Calculated properties

| Compound | Space group | Case | Functional | Remark | Result | measured |
|---|---|---|---|---|---|---|
| K2TaNbO6 | P4/mmm | at 8 GPa | DFT (PBEsol) | without LO-TO splitting | ω_max(Γ) 876 cm-1 | - |
| Ge1 Mg4 Sn1 | P4/mmm, tetragonal | - | r2SCAN meta-GGA | without LO-TO splitting | ω_max(Γ) 319 cm-1 | - |
| Al2 Co2 Ga1 Pt1 | Cmmm, orthorhombic | - | PET-OMat-S (machine-learned potential) | - | G_VRH 58.47 GPa; E_VRH 157.6 GPa | - |
| Al1 Ga2 In1 O6 | R3, rhombohedral | under uniaxial strain of +3% in the [11̄00] direction, other dimensions fixed | PBE0@PBE | - | computed min. direct gap 4.480 eV | - |
| TlGaSeTe | P4mm | - | optB86b-vdW | doubtful: it includes the strain energy of another functional's geometry | enthalpy of formation -0.1 eV per atom | - |
| InGaSe2 | P4/mmm | +1.5% biaxial strain in the (001) plane | DFT (PBEsol) | - | lowest optical phonon frequency at Γ (imaginary shown as negative) 48.51 cm-1 | - |
| N4 Nb2 Ta1 V1 | P3m1, trigonal | - | LAK | doubtful: it includes the strain energy of another functional's geometry | enthalpy of formation -1.2 eV per atom | - |
| Hg2 Mg1 O4 Zn1 | Pmmm, orthorhombic | under 16 GPa pressure | r2SCAN meta-GGA | - | density of states N(E) averaged over approximately EF ± 0.2 eV 0.118 states/eV per atom | - |
| Cl3 Zr1 | P6₃/mcm, hexagonal | biaxially strained by -3.6% in the (101̄0) plane, cell otherwise fixed | DFT-LDA | - | elastic strain energy 17.21 meV per atom; avg. in-plane stress (+ = tension) -3.776 GPa | - |
| Cd1 Ge2 O5 Sn1 | P3m1, trigonal | - | optB88-vdW | - | density of states N(E) averaged over approximately EF ± 0.2 eV 0.107 states/eV per atom | - |
| Fe1 N1 O2 Sr1 | P4/mmm, tetragonal | biaxially strained by +2% in the (001) plane | DFT (PBE) | - | cell length a 4.076 angstrom; length of lattice vector c 3.558 angstrom; crystal density 5.321 g/cc; average nearest-neighbour interatomic distance 2.068 angstrom; minimum first-shell distance around N 1.779 angstrom; maximum first-shell N–neighbour separation r_max 1.779 angstrom | - |
| Al1 Ga1 N2 | R3̄m, rhombohedral | biaxially strained by +2% in the (0001) plane | DFT (PBEsol) | - | strain perpendicular to the (0001) plane -0.512 % | - |
| Ba2 Ca1 O12 Sr1 Ti4 | I4/mmm, tetragonal | - | DFT-LDA | - | cell length a 5.493 angstrom; length of lattice vector c 15.51 angstrom; crystal density 5.575 g/cc; average nearest-neighbour interatomic distance 2.087 angstrom | - |
| Mn1 Te2 | P6₃/mmc, hexagonal | - | rev-vdW-DF2 | - | density of states N(E) averaged over approximately EF ± 0.2 eV 0.808 states/eV per atom; spin polarisation near the Fermi level -29.61 %; largest local magnetic moment (spin contribution) 2.803 μ_B; relative energy E_rel (reference: Pa3̄ structure) -1.23 meV per atom | Mn1 Te2 (pyrite, Pa-3): ordered moment = 5 μB (for Mn) |
| Mo1 Se4 W1 | - | two-dimensional crystal, -0.5% in-plane biaxial strain | GFN1-xTB (tight binding) | - | hole effective mass mh* harmonically averaged over directions 0.966 m_0; elastic strain energy 0.525 meV per atom; avg. in-plane σ2D (tension > 0) -0.540 N/m | - |
| In3GaSe2S2 | R3m | - | PBE+D3(BJ) | - | cell length a 3.888 angstrom; length of lattice vector c 48.52 angstrom; crystal density 4.989 g/cc; average nearest-neighbour interatomic distance 2.554 angstrom; minimum first-shell distance around In 2.537 angstrom; maximum first-shell In–neighbour separation r_max 2.790 angstrom | - |
| CdZnSSe | P3m1 | -2.25% biaxial strain in the (0001) plane | PBE0 | - | computed min. direct gap 2.396 eV | Cd0.5Zn0.5S0.5Se0.5 (wurtzite, P63mc): band gap = 2.43 eV (film, 300 K, optical transmission) |
| W3MoSe2Te6 | Pm | - | PBE+D3(BJ) | - | enthalpy of formation -0.2 eV per atom | - |
| Hf3 N4 Zr1 | Imm2, orthorhombic | +1% uniaxial deformation along [010] | DFT (PBE) | - | atomic volume 12 Å³ per atom | - |
| Bi1 O6 Sb1 Sr1 | P312, trigonal | - | r2SCAN meta-GGA | - | electron band mass 0.47 m_0 | - |
| Cd2 Mn1 Te4 Zn1 | Cm, monoclinic | +2% uniaxial deformation along [100] | DFT (PBEsol) | - | atomic volume 32 Å³ per atom | - |
| VMoC2 | P4/mmm | - | PET-MAD-S 1.6 (machine-learned potential) | - | bulk modulus B 272 GPa | - |
| S6 Sn1 Sr2 V1 | P3̄m1, trigonal | - | DFT (PBEsol) | - | density of states N(E) averaged over approximately EF ± 0.2 eV 0.353 states/eV per atom; spin polarisation near the Fermi level 94.06 %; largest local magnetic moment (spin contribution) 1.042 μ_B | - |
| CrGeTe3 | R-3 | - | TASK | - | total magnetic moment per atom 0.6 Bohr magnetons per atom | net moment = 0.6 μB/atom (roughly, at 2 K, by SQUID magnetometry, on a single crystal) |